Task: estimate the r²SCAN+U+rVV10 result for CrOF in Cmcm.
Answer: magnetisation 0.93 T

Task: estimate the r²SCAN+rVV10 result for Cs3NpO2Cl4 in C2/c.
Answer: magnetisation 0.074 T

Q: What does r²SCAN+rVV10 give for Ba3CeTiS6 in R-3c?
A: The magnetisation is 0.040 T.

Task: estimate the DFT (r2SCAN) result for La4CoAl in F-43m.
Answer: magnetisation 0.048 T and spin polarisation at Fermi level 22 %

Task: estimate the DFT (r2SCAN) result for V3Si2 in P4/mbm.
Answer: magnetisation 0.14 T and spin polarisation at Fermi level 42 %

Task: estimate the r²SCAN+rVV10 result for ytterbium oxybromide (YbOBr) in P4/nmm.
Answer: magnetisation 0.20 T

Q: What does DFT (r2SCAN) give for ZrVFe in Amm2?
A: The magnetisation is 0.18 T and the spin polarisation at Fermi level is 30 %.

Task: estimate the r²SCAN+rVV10 result for C8H16Cl2CuHg2N8 in P-1.
Answer: magnetisation 0.027 T

Q: What does DFT (r2SCAN) give for ScZrCoSi2 in C2/m?
A: The magnetisation is 0.074 T and the spin polarisation at Fermi level is 27 %.

Task: estimate the DFT (r2SCAN) result for La8Au2In in C2/m.
Answer: magnetisation 0.062 T and spin polarisation at Fermi level 2 %

Q: What does DFT (r2SCAN) give for Co2MnGe in P4/mmm?
A: The magnetisation is 1.26 T and the spin polarisation at Fermi level is 100 %.
Experiment gives Co2MnGe (Fm-3m) a saturation magnetisation of 1.307 T (bulk).

Task: estimate the DFT (r2SCAN) result for Zr2CoH5 in P4/ncc.
Answer: magnetisation 0.22 T and spin polarisation at Fermi level -10 %

Task: estimate the r²SCAN+U result for LiBa4Pu3O12 in C2/m.
Answer: magnetisation 0.11 T

Task: estimate the r²SCAN+U result for GaCr(BO3)2 in R-3.
Answer: magnetisation 0.41 T

Q: What does DFT (r2SCAN) give for Y12Mn5C15 in P-62m?
A: The magnetisation is 0.059 T and the spin polarisation at Fermi level is -31 %.

Task: estimate the r²SCAN+rVV10 result for Cs3Na2PuCl9 in P-3m1.
Answer: magnetisation 0.10 T

Task: estimate the DFT (r2SCAN) result for Ce8TaS17 in C2/m.
Answer: magnetisation 0.058 T and spin polarisation at Fermi level 100 %

Task: estimate the r²SCAN+U result for Rb2VO(P2O7) in P212121.
Answer: magnetisation 0.056 T

Q: What does DFT (r2SCAN) give for K4NpO2(SO4)2Cl in P2/c?
A: The magnetisation is 0.073 T.

Task: estimate the r²SCAN+rVV10 result for FrV5Te8 in C2/m.
Answer: magnetisation 0.31 T and spin polarisation at Fermi level 93 %

Task: estimate the DFT (r2SCAN) result for BaSr6Mg in Amm2.
Answer: magnetisation 0.004 T and spin polarisation at Fermi level -8 %

Q: What does r²SCAN+U give for KLiNpBr6 in P-31c?
A: The magnetisation is 0.11 T.

Task: estimate the r²SCAN+U+rVV10 result for NaAg2MnBr6 in R3.
Answer: magnetisation 0.20 T and spin polarisation at Fermi level 10 %

Task: estimate the DFT (r2SCAN) result for SrTiRuO6 in P2.
Answer: magnetisation 0.19 T and spin polarisation at Fermi level 100 %

Task: estimate the DFT (r2SCAN) result for Rb2CaCu3F12 in C2/m.
Answer: magnetisation 0.067 T and spin polarisation at Fermi level 53 %

Q: What does DFT (r2SCAN) give for Gd3Ni2 in C2/m?
A: The magnetisation is 2.33 T and the spin polarisation at Fermi level is 15 %.
In experiments on it, the net moment is 4.2 μB/atom (at 5 K, by magnetisation, on a polycrystal).

Task: estimate the DFT (r2SCAN) result for YScMn2Ge2C in Cm.
Answer: magnetisation 0.007 T and spin polarisation at Fermi level 6 %

Task: estimate the DFT (r2SCAN) result for VWCo6 in P-6m2.
Answer: magnetisation 0.38 T and spin polarisation at Fermi level -46 %

Task: estimate the DFT (r2SCAN) result for Mn2CoSn3 in Cmmm.
Answer: magnetisation 0.81 T and spin polarisation at Fermi level -11 %

Q: What does DFT (r2SCAN) give for Fe4RhPd in F-43m?
A: The magnetisation is 1.85 T and the spin polarisation at Fermi level is -50 %.

Q: What does DFT (r2SCAN) give for Ti4CoNi3 in Pmma?
A: The magnetisation is 0.14 T and the spin polarisation at Fermi level is 21 %.

Task: estimate the r²SCAN+U+rVV10 result for Rb4FeTeCl12 in P4/mmm.
Answer: magnetisation 0.096 T and spin polarisation at Fermi level 73 %